DFT results

compound  symmetry  case  functional  remark  result  measured
SnPbS$_2$  No. 186  -  r2SCAN+rVV10  -  density 5.387 g/cm³; mean distance to the nearest neighbour 2.666 Å; lattice constant a 3.856 Å; lattice constant c 18.68 Å; mean distance from the Pb site to its 4 nearest neighbours 2.898 Å  SnPbS2 (teallite, Pnma): density 6.36 g/cm³ (measured specific gravity)
Sn$_3$PtBa  No. 107  -  r2SCAN  -  density 8.428 g/cm³; mean distance to the nearest neighbour 2.862 Å; lattice constant a 4.934 Å; lattice constant c 11.15 Å; mean distance from the Sn site to its first shell of neighbours 2.923 Å  a = 4.85 Å (single crystal, single-crystal X-ray diffraction)
BiAlTi$_4$  No. 12  -  r2SCAN  -  density 6.594 g/cm³; mean distance to the nearest neighbour 2.831 Å; mean distance from Bi to its 12 nearest neighbours 2.993 Å  -
AlGaSrTe$_4$  No. 125  -  r2SCAN  -  density 4.901 g/cm³; mean distance to the nearest neighbour 2.765 Å; lattice constant a 8.354 Å; lattice constant c 6.746 Å; mean distance from the Sr site to its 8 nearest neighbours 3.523 Å  -
Au$_3$Nb$_2$  No. 71  -  r2SCAN  -  density 14.84 g/cm³; mean distance to the nearest neighbour 2.840 Å; lattice constant a 2.925 Å; lattice constant b 4.141 Å; lattice constant c 14.35 Å; mean distance from the Au site to its 12 nearest neighbours 2.910 Å  -
cubic TaKO$_3$  -  +1.2% axial strain in the [001] direction  r2SCAN  -  density 6.948 g/cm³; mean distance to the nearest neighbour 2.162 Å; shortest distance from Ta to its first shell of neighbours 1.992 Å; longest distance from Ta to its first shell of neighbours 2.019 Å; mean transverse strain -0.179 %  unstrained TaKO3 (cubic perovskite, Pm-3m): density 7.022 g/cm³ (calculated from crystal structure)
Na$_2$SeI$_4$  No. 139  -  r2SCAN  -  density 3.954 g/cm³; mean distance to the nearest neighbour 3.005 Å; lattice constant a 7.925 Å; lattice constant c 8.460 Å; mean distance from the Na site to its 8 nearest neighbours 3.510 Å  -
Ga$_2$Sr$_2$O$_5$  No. 12  -  r2SCAN  -  density 5.395 g/cm³; mean distance to the nearest neighbour 1.999 Å; lattice constant a 10.71 Å; lattice constant b 4.005 Å; lattice constant c 5.930 Å; β of the conventional cell 107.2 °  -
GaV$_2$  No. 139  -  r2SCAN  -  density 6.922 g/cm³; mean distance to the nearest neighbour 2.569 Å; lattice constant a 3.126 Å; lattice constant c 8.427 Å; mean distance from the Ga site to its 14 nearest neighbours 2.808 Å  -
Al$_4$BN$_5$  No. 160  -  r2SCAN  -  density 3.277 g/cm³; mean distance to the nearest neighbour 1.788 Å; lattice constant a 3.006 Å; lattice constant c 36.68 Å; mean distance from the N site to its first shell of neighbours 1.836 Å  -
Ni$_{10}$MoCr  No. 139  -  r2SCAN  doubtful  density 9.213 g/cm³; mean distance to the nearest neighbour 2.462 Å; lattice constant a 3.523 Å; lattice constant c 21.34 Å; mean distance from Cr to its 12 nearest neighbours 2.559 Å; mean distance from Mo to its 12 nearest neighbours 2.559 Å  -
NiTeSe  No. 31  -  r2SCAN  -  density 7.248 g/cm³; mean distance to the nearest neighbour 2.512 Å; lattice constant a 3.791 Å; lattice constant b 5.136 Å; lattice constant c 6.243 Å; mean distance from the Ni site to its 6 nearest neighbours 2.541 Å  NiTeSe (kitkaite, P-3m1): density 7.19 g/cm³ (calculated from cell)
HgCd$_3$Mg$_2$S$_6$  No. 156  -  r2SCAN  -  density 4.386 g/cm³; mean distance to the nearest neighbour 2.499 Å; lattice constant a 4.114 Å; lattice constant c 20.11 Å; mean distance from the S site to its 4 nearest neighbours 2.519 Å  -
Rb$_2$KBP$_2$  No. 139  -  PBEsol  -  density 2.259 g/cm³; mean distance to the nearest neighbour 2.606 Å; lattice constant a 5.251 Å; lattice constant c 15.08 Å; mean distance from the Rb site to its 4 nearest neighbours 3.296 Å  -
Mn$_2$Ni$_3$Co  No. 156  -  r2SCAN  -  density 8.262 g/cm³; mean distance to the nearest neighbour 2.491 Å; lattice constant a 2.552 Å; lattice constant c 12.29 Å; mean distance from the Mn site to its 12 nearest neighbours 2.572 Å  -
VTeSe  No. 10  -  r2SCAN+D3(BJ)  -  density 6.157 g/cm³; mean distance to the nearest neighbour 2.567 Å; mean distance from Te to its 3 nearest neighbours 2.702 Å; mean distance from Se to its 3 nearest neighbours 2.506 Å  -